HSE06 hybrid DFT gives ZnCuAgSiTe4 (space group I-4) a calculated bandgap energy of 1.00 eV.

GGA-PBEsol predicts that Al5PAs3Sb (space group Imm2) (keeping the Ga5PAs3Sb lattice) has a θD from elastic constants of 373.4 K.

mBEEF gives Al3Pd2Gd (space group P6/mmm) a cell volume per atom of 17.4 Å³/atom. Experimentally, Al3Pd2Gd (P6/mmm) has a volume of 17.60 Å³/atom (diffraction).

r2SCAN meta-GGA predicts that Ta3Bi4LiO14 (space group C2/c) (remark: without LO-TO splitting) has a highest-frequency Γ mode without LO–TO splitting of 870 cm^-1.

DFT-LDA predicts that HfW3Se5Te3 (space group P3m1) has a calculated bandgap energy of 0.00 eV.

DFT-LDA gives Mn3Ge (space group P63/mmc) a magnetic moment of 0.93 μ_B/atom. In experiments on Mn3Ge (D0_22, I4/mmm), the saturation moment per atom is 0.23 μB (298 K, composition Mn3.4Ge).

GGA-PBEsol gives GaCuSiSe4 (space group C2) a calculated bandgap energy of 1.42 eV.

HSE06+D3 predicts that InSe (space group C2/m) (ε_[100] = +2%, uniaxial) has a longest Se–X distance (X = first-shell neighbor) of 2.680 angstrom and a mean strain normal to the load axis of -1.857 %.

HSE06 hybrid DFT predicts that AlGa4BN4Sb2 (space group Cm) has a calculated bandgap energy of 0.00 eV.

HSE06 hybrid DFT predicts that CdLiSeH (space group R-3m) has a cell volume per atom of 19.1 Å³/atom.

r2SCAN meta-GGA gives CaAuAgO2 (space group C2/c) a hole conductivity effective mass (directional harmonic mean) of 0.874 mₑ.

AM05 gives D019 GaFe3 (-1.5% isotropic strain within the (0001) plane) a magnetic moment of 1.59 μ_B/atom.

DFT-LDA gives SnCd4S3Se2 (space group I4/mmm) (external pressure of 1 GPa) a near-Fermi-level density of states (DOS, window half-width ≈ 0.2 eV) of 0.144 states/eV per atom.

r2SCAN meta-GGA gives Pb4Sn4SeSTe6 (space group P-1) (remark: doubtful) an average electron effective mass of 0.13 mₑ.

GGA-PBEsol gives Y6ScInN8 (space group P2/m) (+0.8% uniaxial strain along [100]) a cell volume per atom of 13.8 Å³/atom.

PBEsol+D3(BJ) gives GeH3Br (space group Cmc21) a ΔEf of -0.29 eV/atom.

r2SCAN meta-GGA predicts that GeCu2O4 (space group C2/c) (-1% biaxial strain in the (110) plane) has a cell volume per atom of 10.7 Å³/atom.

HSE06 hybrid DFT predicts that Ga2Al4P3As3 (space group P3m1) has a calculated bandgap energy of 1.96 eV.

PBEsol+U predicts that In3AuPt2La3 (space group P-62m) has a cell volume per atom of 23.6 Å³/atom.

r2SCAN meta-GGA predicts that MoBO4 (space group I-4) (on the lattice of CrBO4) has a max. atomic spin moment ms of 0.826 Bohr magnetons and a median of the energy distribution of optical transitions of 6.626 eV.

HSE06 hybrid DFT gives AlNa3F6 (space group I4/mmm) (external pressure of 15 GPa) (remark: doubtful) a hole conductivity effective mass (directional harmonic mean) of 4.430 mₑ.

SevenNet-0 (machine-learned potential) predicts that Co2O3 (space group Ia-3) (keeping the Mn2O3 lattice) has a lowest zone-center optical phonon frequency (negative if imaginary) of -112.2 cm^-1.

PBEsol+U gives Mg2Zn3SeSTe3 (space group C2221) (remark: doubtful) a hole conductivity effective mass (directional harmonic mean) of 0.340 mₑ.

r2SCAN meta-GGA predicts that Lu6P2SbAs3 (space group Cm) has a cell volume per atom of 23.0 Å³/atom.

OFR2 gives PdMn2Ti3 (space group P4/mmm) a near-Fermi-level density of states (DOS, window half-width ≈ 0.2 eV) of 0.376 states/eV per atom.

r2SCAN meta-GGA gives Pd2VTi2Zr3 (space group C2) an a-axis lattice constant of 7.447 angstrom, a b of 7.414 angstrom, a unit-cell parameter c of 5.173 angstrom, a calculated density of 7.364 g cm⁻³, an average nearest-neighbor distance of 2.662 angstrom and a conventional unit cell angle β of 90.75 degrees.

GGA-PBEsol gives Ni7Mn (space group I4/mmm) (keeping the MnFe7 lattice) an average nearest-neighbor distance of 2.390 angstrom and an average of the 8 shortest interatomic distances from the Ni site of 2.409 angstrom.

GGA-PBEsol predicts that Mo2ZnMgO8 (space group P2) (strained +1.5% in shear between [010] and [001]) has a strain-induced change in total energy of 0.404 meV atom⁻¹ and a shear stress component of 0.813 GPa.

HSE06 hybrid DFT predicts that AlNiIrCu (space group Pmmm) (remark: without LO-TO splitting) has a highest-frequency Γ mode without LO–TO splitting of 366 cm^-1.

BEEF-vdW gives Co4SrBaO8 (space group P-31m) (remark: not the ground state) a near-Fermi-level density of states (DOS, window half-width ≈ 0.4 eV) of 0.877 states/eV per atom, a spin polarization ratio near the Fermi energy of -2.28 % and a max. atomic spin moment ms of 1.933 Bohr magnetons.

r2SCAN meta-GGA predicts that ZnBeSi2P4 (space group Aem2) has a cell volume per atom of 17.8 Å³/atom.

HSE06 hybrid DFT predicts that CuLiRbAs (space group P21/m) (+3% isotropic strain within the (001) plane) has a calculated bandgap energy of 1.19 eV.